Calculated properties

Mn2Pd12BiSb (I4/mmm) / r2SCAN meta-GGA / formation energy: -0.35 eV per atom
Sn2GaY6 (P-62m), neutral Sn vacancy defect, 27-atom cell / DFT-LDA / density of states within about 0.4 eV of the Fermi level: 1.438 states/eV per atom
Mo4V5 (I4/mmm), (110) surface plane, 12.9 Å film / HSE06 hybrid DFT / density of states within about 0.2 eV of the Fermi level: 0.738 states/eV per atom
2H-WS2, Ir replacing W, 1 in 8 / DFT-LDA / calculated gap between filled and empty levels: 0.000 eV
ZnCs2Si (Cmcm), (010) surface plane, 19.4 Å film / HSE12s (remark: doubtful: it includes the strain energy of another functional's geometry) / surface energy: 0.34 J/m²
Heusler AlCo2Nb / optB88-vdW / density of states within about 0.4 eV of the Fermi level: 0.509 states/eV per atom / largest spin moment on one atom: 1.001 μB [experiment: ordered moment 0.67 μB (for Co)]
NiPt2 (I41/amd) / r2SCAN meta-GGA / lattice constant a: 3.809 Å / lattice constant c: 23.08 Å / density: 17.81 g/cm³ / mean distance to the nearest neighbour: 2.663 Å / shortest distance between two atoms: 2.644 Å
RhRuZr2 (Amm2) / HSE06 hybrid DFT / formation energy: -0.88 eV per atom
Ga (Cmcm) / r2SCAN meta-GGA / density of states within about 0.2 eV of the Fermi level: 0.322 states/eV per atom / mean Fermi velocity: 14.16 10⁵ m/s
Ga6Fe6Y (Immm), neutral Ga vacancy defect (site 3 of 3), 26-atom cell, from the pure elements / HSE06 hybrid DFT (remark: doubtful: it includes the strain energy of another functional's geometry) / formation energy: 2.40 eV
Ta4V2C3 (P3m1), Mn substituting for Ta (site 3 of 4), 1 in 16 / r2SCAN meta-GGA / density of states within about 0.4 eV of the Fermi level: 0.385 states/eV per atom / spin polarisation near the Fermi level: 6.99 % / largest spin moment on one atom: 2.800 μB
ZrInSn (Cmcm) / MACE-MPA-0 (machine-learned potential) / volume: 22.9 Å³ per atom
NiHfGe (P63mc), (11-20) surface plane, 8.1 Å film / r2SCAN meta-GGA / surface energy: 2.30 J/m²
InFeTi2 (P4/mmm) / r2SCAN meta-GGA / formation energy: -0.15 eV per atom
IrB (P-6m2), (11-20) surface plane, 7.5 Å film / DFT (PBEsol) / surface energy: 2.56 J/m²
MoZrSe4, P replacing Se (next to 2 Mo and 1 Zr) in a sheet, 1 in 24 / r2SCAN meta-GGA (remark: doubtful: a missing or small moment may come from starting with too little spin, or none) / calculated widest gap near the Fermi level: 0.276 eV / calculated gap between filled and empty levels: 0.000 eV
Cd3ZnS2Te2 (P3m1) / MACE-MPA-0+D3(BJ) (machine-learned potential) / lowest optical phonon at the zone centre (negative if imaginary): 21.66 cm⁻¹
Cs2Rb2OBr2 (I4/mmm), F substituting for O, 1 in 5 / r²SCAN+D3(BJ) / calculated widest gap near the Fermi level: 1.359 eV / calculated gap between filled and empty levels: 0.000 eV
CuAl2-type In2Ag, Ru replacing In, 6.25% Ru / OFR2 / density of states within about 0.4 eV of the Fermi level: 0.434 states/eV per atom
TaMo2 (P4/mmm) / EAM (force field) / bulk modulus: 235 GPa
Co4Fe3, (001)-oriented film, about 10 Å thick ({100} on the underlying cubic axes), with Pd for the outermost Co / HSE06 hybrid DFT / density of states within about 0.2 eV of the Fermi level: 0.277 states/eV per atom / spin polarisation near the Fermi level: -29.27 % / largest spin moment on one atom: 3.478 μB
NiHf5Sb3 (P63/mcm), neutral Ni vacancy defect, 36-atom cell / HSE06 hybrid DFT / density of states within about 0.4 eV of the Fermi level: 0.509 states/eV per atom
Pt3Au2 (P-3m1), neutral Pt vacancy (next to 6 Au and 6 Pt), 35-atom cell / r2SCAN meta-GGA / density of states within about 0.4 eV of the Fermi level: 0.905 states/eV per atom
AgRu3Ti4 (Fmmm) / DFT (PBEsol) / formation energy: -0.46 eV per atom
B2 IrAl (Pm-3m), Au substituting for Ir, 1 in 16 / DFT (PBEsol) / density of states within about 0.4 eV of the Fermi level: 0.374 states/eV per atom
Ni8P (I4/mmm), (101) surface plane, 9.4 Å film / HSE12s (remark: doubtful: it includes the strain energy of another functional's geometry) / surface energy: 0.47 J/m²
ZnAg2Sr (R-3m), neutral Zn vacancy defect, 32-atom cell / DFT-LDA / density of states within about 0.4 eV of the Fermi level: 0.415 states/eV per atom
Ga2ZnAu2La (P-3m1), (11-20) surface plane, 8.8 Å film / HSEsol / work function: 4.03 eV
IrSrGe3 (I4mm), (100) surface plane, 6.7 Å film / r²SCAN+SOC (remark: doubtful: it includes the strain energy of another functional's geometry) / surface energy: 0.94 J/m²
PtPdS4 (P21/c), neutral S vacancy (next to 2 Pt and 1 S), 24-atom cell, from the pure elements / HSE06 hybrid DFT (remark: doubtful: it includes the strain energy of another functional's geometry) / formation energy: 3.10 eV
CuO (Fm-3m) / r2SCAN meta-GGA / lattice constant a: 4.192 Å / density: 7.170 g/cm³ / mean distance to the nearest neighbour: 2.096 Å / mean distance from Cu to its 6 nearest neighbours: 2.096 Å [experiment: CuO (tenorite, C2/c): density 6450 kg/m³]
Bi2STeI2, neutral Bi vacancy defect (next to 3 I, 2 S and 1 Te) in a sheet, 36-atom cell / r²SCAN+D4 (remark: doubtful) / calculated widest gap near the Fermi level: 0.760 eV